Simulation summary

According to HSE06@PBE, the Cd3 Se1 Te2 (010) surface in Imm2 (slab thickness = 13.8 Å) has a calculated smallest direct gap of 1.696 eV. At the DFT (PBE) level, In substituting for Mg in BaMg2Bi2 in P-3m1 (under +1.5% of biaxial strain in the (0001) plane, 25% In) shows a calculated gap between filled and empty levels of 0.000 eV. According to vdW-DF-cx, the Ag1 Al2 Cu1 O4 (11-20) surface in P-6m2 (slab thickness = 5.8 Å) has an electron affinity of 3.80 eV. According to DFT-LDA, the ordered Sn0.5Ge0.5 (110) surface in F-43m (4.4 Å slab, dangling bonds saturated with H) has a calculated smallest direct gap of 1.696 eV. At the MACE-MPA-0 (machine-learned potential) level, Ga2 In1 K1 in Fm-3m shows a shear modulus (Hill average) of 5.43 GPa, a Young's modulus (Hill average) of 15.19 GPa, an elastic constant C11 of 38.73 GPa, an elastic constant C12 of 17.76 GPa, an elastic constant C44 of 3.38 GPa and a highest zone-centre vibration of the computed cell of 166.2 cm⁻¹. At the DFT (r2SCAN) level, the Al1 As3 Ga1 In1 (010) surface in Imm2 (slab thickness = 8.2 Å) shows a mean distance to the nearest neighbour of 2.474 Å, a distance between the film's outermost nuclei of 6.772 Å and a shortest distance between two atoms of 2.419 Å. At the DFT (PBEsol) level, the Cd4 La1 Na1 P4 (100) surface in P2/m (slab thickness = 7.0 Å) shows a surface energy of 0.53 J/m². According to DFT (PBEsol), a neutral sulfur self-interstitial in S3 Se1 Sn6 Te2 in P-1 (vs. pure elements, 24 atoms/cell) has a defect formation energy of 1.62 eV. According to DFT-LDA, the cubic GaAs (110) surface (slab thickness = 6.1 Å) has an electron affinity of 4.95 eV. Measurements on it find an electron affinity of 4.07 eV (single crystal, (110) face, photoelectric threshold minus gap). According to DFT (PBE), the B27 TiSi (001) surface (slab thickness = 7.4 Å) has a density of states within about 0.2 eV of the Fermi level of 1.059 states/eV per atom. At the DFT (PBEsol) level, ordered In0.5Ga0.5S in Pmn2_1 shows a calculated band gap of 1.31 eV. According to PBE+D3(BJ), a freestanding sheet of S1 Te1 W1 in C2/m (number of layers: 2) has a cleavage energy of 0.56 J/m². According to DFT (PBEsol), a neutral O vacancy (next to 1 Si) in Hf2GeSiO8 in I-4 (24-atom cell, from the pure elements) (remark: doubtful: it includes the strain energy of another functional's geometry) has a defect formation energy of 6.03 eV. At the DFT (PBEsol) level, As3 Ga2 In2 N1 in Fmm2 shows a density of 5.818 g/cm³, a mean distance to the nearest neighbour of 2.228 Å, a lattice constant a of 7.861 Å, a lattice constant b of 7.955 Å, a lattice constant c of 11.10 Å and a mean distance from N to its 4 nearest neighbours of 2.099 Å. According to PBE+D3(BJ), a freestanding sheet of Ge1 Se6 Sn2 in P-31m (number of layers: 2) has an ionization potential of 5.79 eV. According to HSE06@PBE, the monoclinic AlGaO3 (100) surface (slab thickness = 15.7 Å) has an ionization potential of 8.12 eV. According to DFT (PBEsol), the (11-20) surface of MnFe2Co in P3m1 (7.3 Å film) (remark: doubtful) has a mean distance to the nearest neighbour of 2.324 Å, a distance between the film's outermost nuclei of 5.895 Å and a shortest distance between two atoms of 2.306 Å. According to PBEsol+D3(BJ), Cd2 S1 Se2 Zn1 in Cm has a calculated widest gap near the Fermi level of 0.568 eV and a calculated gap between filled and empty levels of 0.568 eV. At the DFT (PBEsol) level, a neutral vacant aluminum site (12-fold site) in Al11 La3 in C2/m (supercell size: 28 atoms) shows a density of states within about 0.4 eV of the Fermi level of 0.351 states/eV per atom. At the LAK level, the Mg1 Te1 (10-10) surface in P6_3mc (slab thickness = 3.9 Å) shows a calculated smallest direct gap of 3.424 eV. When bulk Mg1 Te1 (F-43m) is measured, the band gap is 3.6 eV. At the DFT (PBEsol) level, a neutral Co-on-Si antisite in LaCoSi in P4/nmm (24-atom cell, from the pure elements) shows a defect formation energy of 2.70 eV. According to DFT (PBE), a substitutional hafnium impurity at the niobium site in double perovskite Ba2ScNbO6 (1-in-4 replacement) has a calculated widest gap near the Fermi level of 2.716 eV and a calculated gap between filled and empty levels of 0.000 eV. According to DFT (PBE), neutral antisite gallium on the cobalt sublattice in Heusler Co2MnGa (supercell size: 32 atoms) has a mean outward shift of the defect site's first shell of neighbours of 0.064 Å and a largest shift of a host atom of 0.090 Å. According to GW (G0W0@PBE), WMoSeTe3 in P3m1 (remark: doubtful) has a calculated band gap of 1.00 eV. At the DFT-LDA level, the chalcopyrite CuInSe2 (110) surface in I-42d (slab thickness = 4.2 Å) shows an electron affinity of 4.16 eV. In the lab, CuInSe2 (chalcopyrite, I-42d) shows an electron affinity of 4.58 eV (300 K). At the DFT-LDA level, Ca2 In1 Pd2 in C2/c shows an energy of formation of -0.77 eV per atom. At the DFT (PBEsol) level, a neutral vacant indium site (site 2 of 2) in Al1 Ga1 In2 S6 in R3 (vs. pure elements, 30 atoms/cell) shows a defect formation energy of 4.89 eV. At the DFT (PBE) level, the Ge1 Si1 Ti1 (001) surface in C2/c (slab thickness = 6.5 Å) shows a work function of 3.94 eV. According to DFT (r2SCAN), a substitutional vanadium impurity at the niobium site in Nb1 Si6 Ta2 in C222 (1-in-4 replacement) has a density of states within about 0.4 eV of the Fermi level of 0.300 states/eV per atom. At the PBE+D3(BJ) level, a freestanding sheet of 2H beta-GaSe (1 ML) shows a calculated band gap of 2.06 eV. Experimentally, GaSe (P63/mmc) has a band gap of 2.3 eV (film, 3 layers, 77 K, scanning tunnelling spectroscopy). According to LAK, a freestanding sheet of C in R-3m (1 ML) (remark: doubtful) has a work function of 4.21 eV. In experiments on C (P63/mmc), the work function is 4.8 eV (film, 7 layers, Kelvin probe force microscopy in ultra-high vacuum). At the DFT (r2SCAN) level, the (100) surface of Si2CGe in Pmn21 (8.6 Å film) shows an ionization potential of 4.96 eV.